Calculated properties

[HSE06@PBE] zinc-blende SnC(110) slab, 5.4 Å film with H-terminated surfaces: calculated min. direct gap = 3.293 eV
[MACE-MPA-0 (machine-learned potential)] Ti4CN in C2/m, (100) surface, 13.4 Å film: specific surface energy = 2.0 J/m²
[WC] ordered In0.8Ga0.2Sb(100) slab in Imm2, 9.1 Å thick film: electron affinity (EA) = 3.7 eV
[r²SCAN] TaNbN in P31m, S substituting for N (site 1 of 2), 1 in 9: substitution energy = 3.0 eV
[HSE] SiC(11-20) slab in R-3m, 13.9 Å thick film (remark: doubtful: the step to a band edge, which was taken from another method's bands, may not hold here): ionization potential = 5.1 eV [experimental value: SiC (cubic, F-43m): ionisation energy 7 eV (photoemission threshold)]
[GGA-PBEsol] monoclinic HfO2 in P21/c, (001) surface, 10.3 Å film: mean nearest-neighbour (NN) spacing = 2.004 Å, height difference between the highest and lowest nuclei in the film = 9.895 Å, minimum atomic pair distance r_min = 1.945 Å
[MACE-MPA-0 (machine-learned potential)] KScBr4(010) slab in Cmmm, 15.9 Å thick film: specific surface energy = 0.0 J/m²
[rev-vdW-DF2] ordered MoS0.5Te1.5 in P3m1, S_i^{0}, 24-atom simulation cell, with respect to the elemental phases: energy of formation = 1.6 eV
[PET-OMat-S+D3(BJ) (machine-learned potential)] Ga2AlAs2Sb in I-4m2: average volume per atom = 25 Å³/atom
[GGA-PBEsol] ordered Ta0.5Nb0.5C(110) slab in P4/mmm, 8.9 Å thick film: WF = 3.6 eV
[GGA-PBEsol] CoCuSi4 in R-3m, Fe substituting for Co, 1 in 4: density of states N(E) averaged over approximately E_F ± 0.4 eV = 0.291 states/eV per atom
[SevenNet-0 (machine-learned potential)] tetragonal CaTiO3 in I4/mcm: average volume per atom = 11 Å³/atom [experimental value: volume 11.76 Å³/atom (298 K, diffraction)]
[HSE] ordered Hf0.5Zr0.5S1.5Se0.5 in P3m1, V_S^{0} (site 2 of 3), supercell size: 24 atoms (remark: doubtful: the moment doesn't fit the electron count, so bands are partly filled on this k-mesh): calculated largest eigenvalue gap in the neighborhood of the Fermi level = 0.292 eV, calculated HOMO-LUMO gap = 0.000 eV, net magnetic moment of the simulation cell (spin only) = 1.5 μB, largest local magnetic moment (spin contribution) = 0.178 μB
[LDA] Al2O3 in R-3, Sn_Al (site 1 of 3), 1-in-16 replacement: lattice constant a = 4.867 Å, unit-cell parameter c = 13.45 Å, doped-site bond distance d_avg, averaged over the 6 nearest neighbours = 2.140 Å, atomic volume change ΔΩ/Ω_0 = 4.588 %
[GGA-PBE] ordered Cd0.25Hg0.5Zn0.25S in Cm: CBM effective mass = 0.05 m0
[r²SCAN] ordered TiSi0.5Ge0.5 in C2/m, V_Ge^{0}, supercell size: 28 atoms: density of states N(E) averaged over approximately E_F ± 0.4 eV = 0.647 states/eV per atom
[GGA-PBEsol] NiFe(11-20) slab in P-6m2, 4.9 Å thick film: WF = 4.4 eV
[LDA] wurtzite GaN in P63mc, (10-10) surface, 11.2 Å film: calculated bandgap = 1.5 eV [experimental value: bulk GaN (2H, P63mc): band gap 3.39 eV (direct)]
[LDA] TiTaAl6 in P4/mmm, V_Al^{0} (next to 8 Al and 4 Ta), 32-atom simulation cell, with respect to the elemental phases (remark: doubtful: it includes the strain energy of another functional's geometry): energy of formation = 2.6 eV
[SCAN] Cs2SeBr6 in Fm-3m (remark: doubtful: it includes the strain energy of another functional's geometry): formation energy from the elements = -1.2 eV per atom
[GGA-PBEsol] NaPd3 in I4/mmm, Au_Pd (site 1 of 2), 1-in-24 replacement: lattice constant a = 3.950 Å, unit-cell parameter c = 7.910 Å, doped-site bond distance d_avg, averaged over the 12 nearest neighbours = 2.812 Å, atomic volume change ΔΩ/Ω_0 = 0.620 %
[GGA-PBEsol] Ga2Al4PAs5 in P3m1, Be substituting for Al (site 1 of 4), 6.25% Be: lattice constant a = 3.972 Å, unit-cell parameter c = 19.45 Å, doped-site bond distance d_avg, averaged over the 4 nearest neighbours = 2.275 Å, atomic volume change ΔΩ/Ω_0 = -1.233 %
[mBJ] MgCdF4 in Cmmm, O substituting for F (4-fold site), under +1.5% of biaxial strain in the (010) plane ({110} on the underlying tetragonal axes), 25% O: net magnetic moment of the simulation cell (spin only) = 1 μB, largest local magnetic moment (spin contribution) = 0.788 μB
[PBE+D3(BJ)] Al3BAs4 in P3m1, O_As (site 4 of 4), 1-in-16 replacement (remark: doubtful: it includes the strain energy of another functional's geometry): substitution energy = -2.1 eV
[GGA-PBE] Zr2Co2PSb in R3m, (11-20) surface, 4.2 Å film: specific surface energy = 1.6 J/m²
[HSE06@PBE] 2H-MoTe2 in P6_3/mmc, freestanding sheet, 3L: calculated min. direct gap = 1.572 eV [experimental value: MoTe2 (P63/mmc): smallest direct gap 1.06 eV (roughly, as the A exciton's energy, at an unstated temperature, by spectroscopic ellipsometry, on exfoliated multilayer flakes)]
[GGA-PBEsol] ordered Ga0.8Al0.2P in I-4: CBM effective mass = 0.33 m0
[GGA-PBEsol] ScGaAlN3 in Imm2, (010) surface, 8.7 Å film: mean nearest-neighbour (NN) spacing = 2.071 Å, height difference between the highest and lowest nuclei in the film = 6.517 Å, minimum atomic pair distance r_min = 2.034 Å
[r²SCAN] zinc-blende CdO (remark: doubtful: it includes the strain energy of another functional's geometry): formation energy from the elements = -1.2 eV per atom [experimental value: CdO (monteponite, Fm-3m): formation enthalpy -61.7 kcal/mol (298 K)]
[LDA] ZrS2, S_Zr^{0} in a sheet, -0.75% in-plane biaxial strain, 36-atom supercell, S-rich conditions (remark: doubtful: it includes the strain energy of another functional's geometry): energy of formation = 1.0 eV
[vdW-DF-cx] SnGeSb4Se8 in Cm, sheet, 1 layer (remark: doubtful): ionization potential = 5.5 eV
[LDA] LuScO3 in P3m1, Ti_Sc, 1-in-6 replacement: lattice constant a = 3.422 Å, unit-cell parameter c = 5.484 Å, doped-site bond distance d_avg, averaged over the 4 nearest neighbours = 1.982 Å, atomic volume change ΔΩ/Ω_0 = -0.743 %